Pb2TeO5 [C2/c, #15] was studied in r2SCAN+rVV10, where its volume per atom equals 15 Å3/atom. In the lab, Pb2TeO5 (C2/c) shows a volume of 14.66 Å³/atom (diffraction).

BaSrYWO6 [P-1, #2] was studied in DFT-r2SCAN, where its volume per atom equals 14 Å3/atom.

Within DFT-r2SCAN, lanthanum boride (LaB4) [P4/mbm, #127] is found to have a volume per atom of 11 Å3/atom. When LaB4 (P4/mbm) is measured, the volume is 11.21 Å³/atom (diffraction).

Within DFT-r2SCAN, copper nickel oxide (Cu2NiO3) [Pmmn, #59] is found to have a volume per atom of 10 Å3/atom.

Within DFT-r2SCAN, Co3Os [P-6m2] is found to have a volume per atom of 12 Å3/atom.

Within DFT-r2SCAN, Ca2(O2)F2 [C2/m, #12] is found to have a volume per atom of 13 Å3/atom.

copper gallium molybdenum oxide (CuGaMo2O8) [C2/c, #15] was studied in DFT-r2SCAN, where its volume per atom equals 11 Å3/atom.

Within DFT-r2SCAN, lanthanum iron indium sulfide (La3FeInS7) [P63, #173] is found to have a volume per atom of 24 Å3/atom. When La3FeInS7 (P63) is measured, the volume is 23.27 Å³/atom (173 K, diffraction).

Within DFT-r2SCAN, rock-salt SnTe is found to have a volume per atom of 32 Å3/atom. In the lab, it shows a volume of 31.55 Å³/atom (diffraction).

Within r2SCAN+U, SrV10O15 [Cmce] is found to have a volume per atom of 11 Å3/atom. Experimentally, it has a volume of 10.29 Å³/atom (diffraction).

Within r2SCAN+rVV10, LiAu2Bi [Cmcm] is found to have a volume per atom of 20 Å3/atom.

TbCoGa intermetallic [Pnma, #62] was studied in DFT-r2SCAN, where its volume per atom equals 18 Å3/atom.

Within DFT-HSE06, y-Y2Si2O7 is found to have a volume per atom of 13 Å3/atom. Experiment gives Y2Si2O7 (P21/m) a volume of 12.79 Å³/atom (diffraction).

Within DFT-HSE06, brownmillerite Sr2In2O5 [Ima2, #46] is found to have a volume per atom of 16 Å3/atom. When Sr2In2O5 (Ima2) is measured, the volume is 15.46 Å³/atom (diffraction).

Within DFT-r2SCAN, K3Mg2H7 [I4/mmm] is found to have a volume per atom of 14 Å3/atom.

Within DFT-r2SCAN, Nb5V intermetallic [C2/m, #12] is found to have a volume per atom of 17 Å3/atom.